Experiment gives InOF (Fddd) a volume of 12.48 Å³/atom (diffraction). r²SCAN predicts that InOF (space group Pbcm) has an atomic volume of 12.6 Å^3/atom.

r²SCAN gives MoCrC (space group P2<sub>1</sub>/c) an elastic stiffness C44 of 115 GPa, an elastic stiffness C55 of 136 GPa, an elastic stiffness C66 of 131 GPa, an elastic stiffness C15 of 50.9 GPa, an elastic stiffness C25 of 38.8 GPa and an elastic stiffness C35 of 46.6 GPa.

r2SCAN+rVV10 gives C<sub>5</sub>H<sub>5</sub>CuIN<sub>3</sub>O<sub>2</sub> (space group P2<sub>1</sub>/c) a magnitude of the I quadrupole coupling constant of 375 MHz and a highest-frequency I NQR line of 99.6 MHz.

r²SCAN predicts that NaPtAlO<sub>4</sub> (space group Imma) has a d<sub>NN</sub>(Al–O) of 1.92 angstrom, a d<sub>NN</sub>(Pt–O) of 2.04 angstrom and a d<sub>NN</sub>(Na–O) of 2.15 angstrom.

r²SCAN predicts that Y2PdGe (space group P21/m) has an incompressibility of 86 GPa.

r²SCAN predicts that LaPdSn3 (space group Cmmm) has a R(450 nm) of 51 %, a R(550 nm) of 53 %, a R(633 nm) of 56 % and a R(650 nm) of 57 %.

r2SCAN+rVV10 gives NaTl3Th2Se6 (space group C2/m) a computed smallest direct gap of 1.81 eV and a computed band-gap energy (incl. SOC) of 1.63 eV.

r²SCAN gives Co<sub>4</sub>Zn<sub>9</sub> (space group I-43m) an atomic volume of 13.0 Å^3/atom.

r²SCAN predicts that Mg<sub>2</sub>Pt<sub>5</sub>Ga (space group Pbam) has a Pt 5d projected DOS at the Fermi level (states/eV per Pt atom) of 0.45, a Ga 4s projected DOS at the Fermi level (states/eV per Ga atom) of 0.034 and a Ga 4p projected DOS at the Fermi level (states/eV per Ga atom) of 0.25.

r²SCAN predicts that Rh2CuAl3 (space group Cmmm) has a width of the hyperbolic frequency range of 0.00 eV and a mean interband ε″ (800–2500 nm) of 32.

r²SCAN predicts that LuCuSn (space group P6<sub>3</sub>mc) has a small-sphere absorption in water over the 400–700 nm range of 12 μm²/μm³ and a small-sphere absorption in water over the 700–1350 nm range of 2.6 μm²/μm³.

r2SCAN+U predicts that RaCoO3 (space group P63/mmc) has a mean atoms-in-molecules (AIM) basin volume for Ra of 25.7 Å3, a mean atoms-in-molecules (AIM) basin volume for Co of 6.6 Å3 and a mean atoms-in-molecules (AIM) basin volume for O of 12.6 Å3.

r2SCAN+rVV10 gives Tl<sub>5</sub>PaSe<sub>5</sub> (space group C2/m) a computed smallest direct gap of 1.26 eV and a computed band-gap energy (incl. SOC) of 1.03 eV.

r²SCAN predicts that BaAu<sub>2</sub>Zn<sub>2</sub> (space group P4/nmm) has an ω<sub>p</sub> of 4.53 eV, an rms Fermi velocity ⟨v_F²⟩^(1/2) of 6.54 ×10⁵ m/s, a λ × ρ<sub>0</sub> of 16.8 ×10⁻¹⁶ Ω m², a lowest Drude plasma frequency of 3.68 eV, a maximum plasma energy ħω_p of 4.90 eV and a figure of merit ρλ along the optimal transport axis of 14.4 ×10⁻¹⁶ Ω m².

r²SCAN predicts that ZrIrGe<sub>2</sub> (space group Immm) has a small-sphere absorption in water over the 400–700 nm range of 10 μm²/μm³ and a small-sphere absorption in water over the 700–1350 nm range of 4.7 μm²/μm³.

r²SCAN predicts that Zr<sub>4</sub>Ru<sub>5</sub>Sn (space group P4/mmm) has a color coordinate L* of 76, a color coordinate a* of 0.00, a b* coordinate in CIELAB colour space of -2 and a chroma in the CIE L*a*b* colour space of 2.